DFT results

With r²SCAN+U, we obtain for HoVO3 (P21/c) a volume of 11 Å³/atom. Experiment gives HoVO3 (Pnma) a volume of 11.35 Å³/atom (diffraction).